Computed values

compound, symmetry, case, functional, remark, mean electron effective mass [electron masses], expt.
In2GeHfO7, Cm, -, DFT-PBEsol, -, 0.36, -
trigonal MoWS3Te, P3m1, +1.5% biaxial strain in the (0001) plane, PBE+D3(BJ), doubtful: the gap is so narrow that the bands may be inverted, 0.41, -
rhombohedral indium gallium selenide InGaSe2, R3m, -, r2SCAN+rVV10, -, 0.12, -
orthorhombic Al4PAs3, Pmm2, -1.6% biaxial strain in the (001) plane, DFT-PBEsol, -, 0.30, -
orthorhombic Li3PS2Se2, Fmm2, -1.5% uniaxial strain along [001], DFT-PBEsol, -, 0.64, -
rhombohedral scandium aluminum oxide ScAlO3, R32, -, DFT-PBEsol, doubtful, 1.81, -
AlB3N2As2, Pmm2, at 4 GPa, PBEsol+SOC, -, 0.42, -
vacancy-ordered double perovskite PtCs2Cl6, Fm-3m, "+1.5% biaxial strain in the (001) plane, other dimensions held", WC, -, 0.91, -
Ba2ScGaO4F2, I4/mmm, "+1% biaxial strain in the (110) plane, other dimensions held", DFT (LDA), -, 0.48, -
rhombohedral mercury tin sulfide HgSnS2, R3m, -, AM05, doubtful, 0.90, -
monoclinic ScLuSi2O7, C2, +1.8% shear strain between [010] and [001], WC, -, 2.00, -
Zn8S5Se3, P3m1, -1% uniaxial strain along [1-100], GLLB-SC, -, 0.17, -
orthorhombic IrAsS, Pmn21, -, BLYP, -, 0.52, -
scheelite-type NaO4I, I41/a, "+3% biaxial strain in the (001) plane, other dimensions held", GLLB-SC, -, 0.86, -
monoclinic yttrium scandium aluminum nitride Y2Sc2AlN5, C2/m, -, DFT-r2SCAN, -, 0.30, -
hexagonal KAs4O6I, P6/mmm, +0.5% biaxial strain in the (0001) plane, DFT-PBEsol, -, 0.37, -
trigonal copper indium gallium oxide Cu2InGaO4, P-3m1, -, DFT-PBEsol, -, 0.47, -
tetragonal indium gallium phosphide InGa4P5, I-4m2, -, DFT-PBEsol, -, 0.16, -
monoclinic tungsten molybdenum oxide WMo3O12, Pm, -, vdW-DF-cx, -, 0.93, -
monoclinic TaLaO4, -, +0.5% uniaxial strain along [010], DFT (LDA), doubtful, 0.94, -
La2Sc2InN5, C2/m, -, DFT-r2SCAN, -, 0.39, -
tetragonal PbSiS4, I-4, at 1.5 GPa, rev-vdW-DF2, -, 0.40, -
trigonal TiSiC2, P3m1, -1.2% biaxial strain in the (0001) plane, GLLB-SC, doubtful, 0.42, -
InAlO3, R32, +0.5% biaxial strain in the (0001) plane, DFT-PBEsol, -, 0.26, -
tetragonal TiCa2GeN4, I-4, -2% biaxial strain in the (001) plane, DFT-PBE, -, 0.86, -
monoclinic NbTa3N4O4, Cm, +2% biaxial strain in the (001) plane, DFT-PBEsol, -, 1.16, -
3C-GeC, -, "-2.25% biaxial strain in the (110) plane, other dimensions held", GLLB-SC, -, 0.32, -
rhombohedral yttrium scandium gallium nitride YSc3Ga3N7, R3m, -, BLYP, -, 0.40, -
orthorhombic magnesium cadmium zinc oxide MgCdZn2O4, Amm2, -1.2% biaxial strain in the (001) plane, MS2, -, 0.18, -
trigonal Zn2CaS2Se, P3m1, -, PBEsol+D3(BJ), -, 0.17, -
wurtzite CuCl, P63mc, -, DFT-PBE, -, 0.22, CuCl (F-43m): electron mass = 0.5 m_e (quoted handbook value)
hexagonal ZnNaCO3F, P-6m2, -, DFT (LDA), -, 0.43, -